DFT results

infinite-layer CaCoO2 [P4/mmm, #123] | vdW-DF-cx (remark: without LO-TO splitting) | highest phonon wavenumber at q = 0 (without LO–TO splitting): 622 cm⁻¹
TaWS4, sheet | r²SCAN (remark: without LO-TO splitting) | highest phonon wavenumber at q = 0 (without LO–TO splitting): 404 cm⁻¹
rhombohedral ordered Mg0.5Cd0.5Te [R3m, #160], -3% biaxial strain in the (0001) plane, other dimensions held | GGA-PBEsol (remark: without LO-TO splitting) | highest phonon wavenumber at q = 0 (without LO–TO splitting): 273 cm⁻¹
GeO2 [Pa-3] | GGA-PBE (remark: without LO-TO splitting) | highest phonon wavenumber at q = 0 (without LO–TO splitting): 659 cm⁻¹ [expt.: GeO2 (rutile, P42/mnm): highest zone-centre phonon = 870 cm⁻¹ (B2g Raman)]
trigonal lanthanum yttrium oxide [P3m1, #156], +3% biaxial strain in the (0001) plane | PET-MAD-S 1.6 (machine-learned potential) (remark: without LO-TO splitting) | highest phonon wavenumber at q = 0 (without LO–TO splitting): 486 cm⁻¹
cubic PbSrZr2O6 [Fm-3m, #225] | SevenNet-0 (machine-learned potential) (remark: without LO-TO splitting) | highest phonon wavenumber at q = 0 (without LO–TO splitting): 811 cm⁻¹
rhombohedral IGZO [R3m, #160], +1.2% biaxial strain in the (0001) plane | GGA-PBEsol (remark: without LO-TO splitting) | highest phonon wavenumber at q = 0 (without LO–TO splitting): 624 cm⁻¹
tetragonal ordered CsSn0.5Ge0.5Cl3 [P4/mmm, #123] | MACE-MPA-0 (machine-learned potential) (remark: without LO-TO splitting) | highest phonon wavenumber at q = 0 (without LO–TO splitting): 260 cm⁻¹
rhombohedral ordered Al0.25In0.75P0.25Sb0.75 [R3m, #160] | GGA-PBEsol (remark: without LO-TO splitting) | highest phonon wavenumber at q = 0 (without LO–TO splitting): 352 cm⁻¹
Ba2LaNbO6 [C2/m], -3.6% biaxial strain in the (001) plane, other dimensions held | GGA-PBEsol (remark: without LO-TO splitting) | highest phonon wavenumber at q = 0 (without LO–TO splitting): 809 cm⁻¹
tetragonal In2AsBi [P-4m2, #115] | r²SCAN (remark: without LO-TO splitting) | highest phonon wavenumber at q = 0 (without LO–TO splitting): 143 cm⁻¹
orthorhombic AgCuHgI4 [P222, #16], +2.4% biaxial strain in the (100) plane | PBE+D3 (remark: without LO-TO splitting) | highest phonon wavenumber at q = 0 (without LO–TO splitting): 124 cm⁻¹
monoclinic ordered Ge0.25Si0.75 [C2/m, #12], at 2 GPa | PET-OMat-S (machine-learned potential) (remark: without LO-TO splitting) | highest phonon wavenumber at q = 0 (without LO–TO splitting): 506 cm⁻¹ [expt.: Ge0.25Si0.75 (diamond-type random alloy, Fd-3m): highest zone-centre phonon = 502 cm⁻¹ (film, 300 K, Raman scattering)]
orthorhombic Pb3ZrSn2O9 [Amm2, #38] | SevenNet-l3i5 (machine-learned potential) (remark: without LO-TO splitting) | highest phonon wavenumber at q = 0 (without LO–TO splitting): 712 cm⁻¹
tetragonal ThNi2Ge2 [P4/nmm, #129] | SevenNet-0 (machine-learned potential) (remark: without LO-TO splitting) | highest phonon wavenumber at q = 0 (without LO–TO splitting): 239 cm⁻¹
trigonal ordered Ga0.5Al0.5As0.5Sb0.5 [P3m1, #156], -1% biaxial strain in the (0001) plane | PET-OMAD-S (machine-learned potential) (remark: without LO-TO splitting) | highest phonon wavenumber at q = 0 (without LO–TO splitting): 328 cm⁻¹